Simulation summary

r2SCAN0 predicts that monazite-type cerium(III) phosphate has a volume of 12.4 Å³/atom. When it is measured, the volume is 12.48 Å³/atom (diffraction).
HSEsol gives graphite (carbon) in P6_3/mmc, no. 194 a volume of 9.4 Å³/atom. Measurements on it find a volume of 8.82 Å³/atom (diffraction).
HSEsol predicts that C15 Laves phase CeIr2 has a volume of 18.1 Å³/atom.
LAK gives AuSe (gold monoselenide) in C2/m, no. 12 a volume of 27.3 Å³/atom. In experiments on it, the volume is 23.02 Å³/atom (diffraction).
r2SCANh predicts that RbCuZrS3 in Cmcm has a volume of 22.7 Å³/atom.
PBE0 gives Ge1 In2 Na2 Se6 in Cc, no. 9 a volume of 29.7 Å³/atom. As measured, it has a volume of 28.33 Å³/atom (293 K, diffraction).
revPBE gives orthorhombic perovskite NaOsO3 a volume of 11.4 Å³/atom.
PBE predicts that PrH2 (praseodymium dihydride) in Fm-3m, no. 225 has a volume of 14.3 Å³/atom. Experimentally, it has a volume of 13.99 Å³/atom (diffraction).
PBE gives orthorhombic gadolinium orthoferrite a volume of 11.7 Å³/atom. When it is measured, the volume is 11.50 Å³/atom (diffraction).
HSEsol gives Al2 Li3 in R-3m, no. 166 a volume of 15.9 Å³/atom.
vdW-DF3-opt2 predicts that Ce1 Pt1 in Cmcm, no. 63 has a volume of 23.1 Å³/atom. Experiment gives it a volume of 23.78 Å³/atom (diffraction).
LAK gives Bi2 Ge3 O9 in P6_3/m, no. 176 a volume of 15.5 Å³/atom. Measurements on it find a volume of 14.86 Å³/atom (diffraction).
r²SCAN gives Sr3Cr2O8 in R-3m a volume of 13.8 Å³/atom. When it is measured, the volume is 13.89 Å³/atom (diffraction).
vdW-DF3-opt2 gives alpha-ThC2 in C2/c a volume of 15.4 Å³/atom. Measurements on ThC2 (C2/c) find a volume of 14.69 Å³/atom (diffraction).
r2SCAN+rVV10 predicts that Bi6 Cu3 I1 S10 in Pnma, no. 62 has a volume of 23.6 Å³/atom. As measured, it has a volume of 23.98 Å³/atom (296 K, diffraction).
HSE06+D3 gives Co2Al5 in P63/mmc a volume of 12.8 Å³/atom. In the lab, it shows a volume of 13.67 Å³/atom (diffraction).
LAK predicts that Ga1 S9 Sb1 Tb4 in Aea2, no. 41 has a volume of 23.1 Å³/atom. Experiment gives Ga1 S9 Sb1 Tb4 (Aea2) a volume of 21.94 Å³/atom (293 K, diffraction).
HSEsol gives HgCdSBr in Cmmm a volume of 26.8 Å³/atom.
r²SCAN gives TlGaTe2 (thallium gallium telluride) in I4/mcm, no. 140 a volume of 31.8 Å³/atom. When it is measured, the volume is 30.48 Å³/atom (diffraction).
HSE06+D3 gives Cs2AgVS4 in Fddd a volume of 29.1 Å³/atom. In the lab, Cs2AgVS4 (Fddd) shows a volume of 30.87 Å³/atom (diffraction).
PBE0 gives BaSrTi2O6 (BST50) in Fm-3m, no. 225 a volume of 12.2 Å³/atom.
HSEsol predicts that orthoferrite SmFeO3 in Pnma has a volume of 11.3 Å³/atom. In the lab, it shows a volume of 11.64 Å³/atom (296 K, diffraction).
r2SCAN+D4 predicts that tetragonal bismuth chloride oxide in P4/nmm, no. 129 has a volume of 18.7 Å³/atom. When BiOCl (P4/nmm) is measured, the volume is 18.49 Å³/atom (293 K, diffraction).
HSE06+D3 gives tetragonal spinel lithium zinc niobate a volume of 10.7 Å³/atom. When LiZnNbO4 (P4322) is measured, the volume is 11.07 Å³/atom (293 K, diffraction).